DFT results

[DFT-HSE06] Li2Nb3O6H (space group P-6m2): calculated minimum vertical gap between the valence and conduction bands = 2.32 eV
[DFT-HSE06] H2SiCO (space group Cmc21): calculated minimum vertical gap between the valence and conduction bands = 6.21 eV
[DFT-HSE06] BaBAsO5 (space group P3121): calculated minimum vertical gap between the valence and conduction bands = 5.88 eV, crystallographic density D_x = 4.56 g/cm^3, ΔE vs. competing phases = -24 meV atom⁻¹
[DFT-r2SCAN] Mn6O8Ti (space group Fm-3m, no. 225): calculated minimum vertical gap between the valence and conduction bands = 1.70 eV
[r²SCANh] Zn2GeTe4 (space group I-4): calculated minimum vertical gap between the valence and conduction bands = 1.28 eV, calculated band gap in the presence of spin-orbit coupling = 0.92 eV, crystallographic density D_x = 5.60 g/cm^3, ΔE vs. competing phases = 18 meV atom⁻¹
[DFT-r2SCAN] Ga5HfP7Zn (space group C222, no. 21): calculated minimum vertical gap between the valence and conduction bands = 1.44 eV
[DFT-HSE06] GeO7Si3 (space group P32, no. 145): calculated minimum vertical gap between the valence and conduction bands = 2.64 eV, calculated band gap in the presence of spin-orbit coupling = 2.63 eV, crystallographic density D_x = 3.02 g/cm^3, ΔE vs. competing phases = 67 meV atom⁻¹
[DFT-HSE06] marcasite-type ruthenium diarsenide: calculated minimum vertical gap between the valence and conduction bands = 1.57 eV, calculated band gap in the presence of spin-orbit coupling = 0.97 eV [measured: band gap 0.69 eV (powder, temperature-dependent resistivity)]
[DFT-HSE06] AgH2O4V (space group C2/c, no. 15): calculated minimum vertical gap between the valence and conduction bands = 3.32 eV
[r²SCAN0] BaBrO3V (space group Pnma, no. 62): calculated minimum vertical gap between the valence and conduction bands = 4.70 eV, crystallographic density D_x = 3.70 g/cm^3, ΔE vs. competing phases = 78 meV atom⁻¹
[DFT-HSE06] Er2GeI2 (space group R-3m) (remark: 4f levels left out): calculated minimum vertical gap between the valence and conduction bands = 0.98 eV, calculated band gap in the presence of spin-orbit coupling = 0.39 eV
[DFT-HSE06] GaHg2KS4 (space group I222, no. 23): calculated minimum vertical gap between the valence and conduction bands = 2.68 eV, calculated band gap in the presence of spin-orbit coupling = 2.40 eV
[DFT-HSE06] ordered In0.5Ga0.5S (space group C2/c, no. 15): calculated minimum vertical gap between the valence and conduction bands = 2.16 eV
[DFT-HSE06] MgGa2Se4 (space group P2/m): calculated minimum vertical gap between the valence and conduction bands = 2.26 eV [measured: MgGa2Se4 (defect chalcopyrite-like, tetragonal, I-4): band gap 2.96 eV (powder, 300 K, UV-Vis-NIR diffuse reflectance)]
[DFT-HSE06] AgGaS4Zn2 (space group I-42m, no. 121): calculated minimum vertical gap between the valence and conduction bands = 2.72 eV, calculated band gap in the presence of spin-orbit coupling = 2.72 eV
[DFT-HSE06] Li3PaSe4 (space group P2/c, no. 13): calculated minimum vertical gap between the valence and conduction bands = 2.30 eV, calculated band gap in the presence of spin-orbit coupling = 2.12 eV